In experiments on unstrained Zr3O (R-3c), the volume is 17.83 Å³/atom (diffraction). Zr₃O [No. 167] (+0.5% uniaxial strain parallel to [0001]) was studied in PET-MAD-S 1.6 (machine-learned potential), where its volume per atom equals 18.1 Å^3/atom.
In experiments on OsSb2 (Pnnm), the volume is 20.95 Å³/atom (diffraction). OsSb2 [Pnnm] was studied in PBEsol, where its volume per atom equals 21.3 Å^3/atom.
NbRuCN [No. 156] was studied in MACE-MPA-0 (machine-learned potential), where its lowest optical-branch frequency at the BZ center (negative for an imaginary mode) equals 51.56 cm-1.
Within PBEsol, CuGaAl [No. 69] (ε_biax = +3% in the (001) plane) is found to have a relative change in the (001) interplanar spacing of -2.614 %.
TaRuN₂ [No. 187] was studied in PBE, where its mass density equals 11.99 g/cm³, its mean distance to the closest neighbouring atom equals 2.186 angstrom, its a equals 2.950 angstrom, its c lattice constant equals 5.695 angstrom and its average distance from the Ru site to its 6 nearest neighbors equals 2.293 angstrom.
HfWTi₂O₈ [No. 65] (-1% uniaxial strain parallel to [100]) was studied in r2SCAN, where its a equals 6.541 angstrom, its cell length b equals 6.665 angstrom, its c lattice constant equals 6.123 angstrom, its mass density equals 7.292 g/cm³, its mean distance to the closest neighbouring atom equals 1.976 angstrom and its minimum distance from O to its nearest neighbors equals 1.960 angstrom.
Within SevenNet-0 (machine-learned potential), Ti₃Co₃GeSi₂ [No. 189] is found to have a lowest optical-branch frequency at the BZ center (negative for an imaginary mode) of 107.4 cm-1.
Within PBE+U, MnInAlO₄ [No. 74] is found to have an a of 6.007 angstrom, a cell length b of 6.315 angstrom and a c lattice constant of 8.800 angstrom.
In the lab, NiSe (P63/mmc) shows a volume of 15.51 Å³/atom (diffraction). Within rev-vdW-DF2, NiSe [R3m] is found to have a volume per atom of 15.9 Å^3/atom.
Within PBE, Li₂RhPtGa₄ [No. 166] (ε_biax = +1% in the (0001) plane) is found to have a calculated VBM–CBM gap of 0.00 eV.
CoNiSi4 [P4/mmm] (+1.5% uniaxial strain along [001]) was studied in AM05, where its electronic density of states near the Fermi level (within about 0.2 eV) equals 0.187 states/eV per atom, its energy difference ΔE with respect to the unstrained lattice equals 1.226 meV atom⁻¹ and its σ (uniaxial, tension positive) equals 2.135 GPa.
In2Ga3Al3N8 [Pm] (+1.12% shear strain between [001] and [010]) was studied in PBE, where its energy difference ΔE with respect to the unstrained lattice equals 0.356 meV atom⁻¹ and its shear stress component equals 0.830 GPa.
In2Al3P2As3 [R3m] was studied in AM05, where its conduction-band effective mass equals 0.09 m0.
Within PBEsol, CsSnI2Br perovskite [P4/mmm] (+1.5% uniaxial strain along [100], other dimensions held) is found to have a mean distance to the closest neighbouring atom of 3.240 angstrom, a minimum distance from Br to its nearest neighbors of 2.876 angstrom and a largest Br–ligand distance in the first coordination shell of 2.876 angstrom.
Within PBE, ordered Ga₀.₅Al₀.₅Sb [No. 160] is found to have an E_form of -0.16 eV atom⁻¹.
In₃Al₃AsSb₅ [No. 6] was studied in PET-OMAD-S (machine-learned potential), where its lowest optical-branch frequency at the BZ center (negative for an imaginary mode) equals 30.02 cm-1.
In the lab, AlN (P63mc) shows a bulk modulus of 207.9 GPa (hexagonal). wurtzite AlN was studied in PET-OMat-S (machine-learned potential), where its compression modulus equals 189 GPa.
ordered Ga₀.₇₅Al₀.₂₅As [No. 6] was studied in GFN1-xTB (tight binding), where its volume per atom equals 23.4 Å^3/atom.
ordered Hf₀.₅Ti₀.₅S₂ [No. 164] (ε_biax = +2% in the (0001) plane) was studied in LDA, where its volume per atom equals 19.7 Å^3/atom.
Measurements on Ag2Se (α, orthorhombic, P212121) find a density of 8.24 g/cm³ (X-ray). Ag₂Se [No. 224] was studied in LDA, where its mass density equals 5.824 g/cm³, its mean distance to the closest neighbouring atom equals 2.390 angstrom, its a equals 5.519 angstrom and its average distance from the Se site to its 4 nearest neighbors equals 2.390 angstrom.
When unstrained MgSiO3 (Pbca) is measured, the volume is 10.39 Å³/atom (diffraction). Within SevenNet-0 (machine-learned potential), MgSiO3 [C2/m] (+1.5% uniaxial strain along [010]) is found to have a volume per atom of 10.4 Å^3/atom.
Within PBEsol, Lu2ScInN4 [I-4m2] is found to have a lowest optical-branch frequency at the BZ center (negative for an imaginary mode) of 126.4 cm-1.
Within r2SCAN, MgCu₂CrF₇ [No. 74] is found to have a magnetic moment of 0.27 μ_B/atom.
MgGeSe2 [P3m1] was studied in AM05, where its volume per atom equals 25.8 Å^3/atom.